{"compound": "tetragonal CaO6Ru2Sr", "space_group": "P4/mmm", "system": "under 8 GPa", "method": "PBEsol+D3(BJ)-ATM", "remark": "doubtful", "magnetic moment per atom [Bohr magnetons per atom]": 0.33}
{"compound": "tetragonal CoO", "space_group": "I-4m2", "method": "PBEsol+U", "magnetic moment per atom [Bohr magnetons per atom]": 0.00}
{"compound": "tetragonal O4TaV", "space_group": "P-4m2", "method": "AM05", "magnetic moment per atom [Bohr magnetons per atom]": 0.33}
{"compound": "tetragonal MnNi6Pt", "space_group": "P4/mmm", "method": "GGA-PBEsol", "magnetic moment per atom [Bohr magnetons per atom]": 0.88}
{"compound": "La2MnFeO6", "space_group": "R-3", "system": "+2% uniaxial strain along [0001]", "method": "GGA-PBE", "remark": "not the ground state", "magnetic moment per atom [Bohr magnetons per atom]": 0.10}
{"compound": "hexagonal CrN4Sc2Si", "space_group": "P-6m2", "method": "PW91", "magnetic moment per atom [Bohr magnetons per atom]": 0.39}
{"compound": "orthorhombic CoFe3", "space_group": "Cmmm", "system": "+1.6% axial strain along [100] at fixed cross-section", "method": "GGA-PBEsol", "magnetic moment per atom [Bohr magnetons per atom]": 2.26, "measured": "unstrained CoFe3 (phase not stated): saturation moment per atom = 2.5 μB (approximate peak value of Fe-Co alloys near this composition)"}
{"compound": "rhombohedral BiCrO3", "space_group": "R32", "system": "-2% axial strain in the [0001] direction", "method": "GGA-PBE", "magnetic moment per atom [Bohr magnetons per atom]": 0.60, "measured": "unstrained BiCrO3 (C2/c): saturation moment per atom = 0.01 μB (in a saturating field, approximate weak net moment of antiferromagnet, below 120 K)"}
{"compound": "MnGa2O4", "space_group": "Fd-3m", "system": "-1.5% uniaxial strain along [110]", "method": "GGA-PBEsol", "magnetic moment per atom [Bohr magnetons per atom]": 0.00}
{"compound": "monoclinic CdMnSe2", "space_group": "Cm", "method": "PBE0", "magnetic moment per atom [Bohr magnetons per atom]": 0.00}
{"compound": "cubic Mn", "space_group": "Im-3m", "method": "r²SCAN", "remark": "not the ground state", "magnetic moment per atom [Bohr magnetons per atom]": 1.16}
{"compound": "B2 FeRh", "method": "r²SCAN", "magnetic moment per atom [Bohr magnetons per atom]": 2.20, "measured": "saturation moment per atom = 1.85 μB (CsCl-type, polycrystal, 52.0 at.% Rh; high-temperature ferromagnetic phase, extrapolated to 0 K, magnetization)"}
{"compound": "CdMnS2", "space_group": "I-42d", "method": "GGA-PBE", "magnetic moment per atom [Bohr magnetons per atom]": 0.00}
{"compound": "tetragonal Co3MoPt3Ti", "space_group": "P-4m2", "method": "GGA-PBEsol", "magnetic moment per atom [Bohr magnetons per atom]": 0.15}
{"compound": "Co2AgCu", "space_group": "P-6m2", "method": "GGA-PBE", "magnetic moment per atom [Bohr magnetons per atom]": 0.87}
{"compound": "CoCu3", "space_group": "Pmmm", "system": "+2% biaxial strain in the (001) plane", "method": "GGA-PBE", "magnetic moment per atom [Bohr magnetons per atom]": 0.40}
{"compound": "rhombohedral FeLa2NaO6", "space_group": "R-3", "system": "(11-20) plane strained biaxially by +1%", "method": "LAK", "magnetic moment per atom [Bohr magnetons per atom]": 0.30}
{"compound": "MnFeTe2", "system": "sheet, +1% uniaxial strain in its plane, at right angles to a shortest lattice vector", "method": "GGA-PBEsol", "magnetic moment per atom [Bohr magnetons per atom]": 0.95}
{"compound": "orthorhombic FeSb", "space_group": "Cmcm", "method": "GGA-PBE", "magnetic moment per atom [Bohr magnetons per atom]": 0.00}
{"compound": "tetragonal C2Mn6PtRu", "space_group": "P4/mmm", "system": "at the lattice parameters of Mn6RuPtN2", "method": "GGA-PBEsol", "remark": "doubtful", "magnetic moment per atom [Bohr magnetons per atom]": 0.79}
{"compound": "tetragonal FeNbO6Pb2", "space_group": "P4/mmm", "method": "LDA (VWN)", "magnetic moment per atom [Bohr magnetons per atom]": 0.32}
{"compound": "ZrTi3VN5", "space_group": "I4mm", "method": "HSE", "magnetic moment per atom [Bohr magnetons per atom]": 0.15}
{"compound": "post-perovskite CaIrO3", "system": "(001) plane strained biaxially by +0.8%", "method": "GGA-PBE", "magnetic moment per atom [Bohr magnetons per atom]": 0.00, "measured": "unstrained CaIrO3 (Cmcm): saturation moment per atom = 0.008 μB (polycrystal, 5 K, SQUID magnetometry)"}
{"compound": "orthorhombic CoPdPtZn", "space_group": "Pmm2", "system": "+2% (100) biaxial strain, out-of-plane dimension fixed", "method": "GGA-PBE", "magnetic moment per atom [Bohr magnetons per atom]": 0.60}
{"compound": "monoclinic CoNa2O4Sn", "space_group": "C2/m", "method": "GGA-PBEsol", "magnetic moment per atom [Bohr magnetons per atom]": 0.38}
{"compound": "VS2", "system": "sheet, on the lattice of MoS2", "method": "GGA-PBEsol", "remark": "doubtful: the smearing may have much effect on the result", "magnetic moment per atom [Bohr magnetons per atom]": 0.29}
{"compound": "monoclinic Ag2Mn2O6Te", "space_group": "C2/m", "method": "r²SCAN", "magnetic moment per atom [Bohr magnetons per atom]": 0.00}
{"compound": "tetragonal NbO6RuSr2", "space_group": "I4/m", "system": "-1.5% (001) biaxial strain, out-of-plane dimension fixed", "method": "rSCAN", "magnetic moment per atom [Bohr magnetons per atom]": 0.10}
{"compound": "trigonal Re4S5SeTe2", "space_group": "P3m1", "system": "under 2 GPa", "method": "PBE+D3(BJ)", "magnetic moment per atom [Bohr magnetons per atom]": 0.02}
{"compound": "cubic FeGa4MgO8", "space_group": "F-43m", "system": "under 9 GPa", "method": "LDA", "magnetic moment per atom [Bohr magnetons per atom]": 0.29}
{"compound": "hexagonal Co6MoW", "space_group": "P-6m2", "method": "LDA", "magnetic moment per atom [Bohr magnetons per atom]": 0.10}
{"compound": "La2CoVS6", "space_group": "P4/mmm", "method": "GGA-PBE", "remark": "doubtful", "magnetic moment per atom [Bohr magnetons per atom]": 0.16}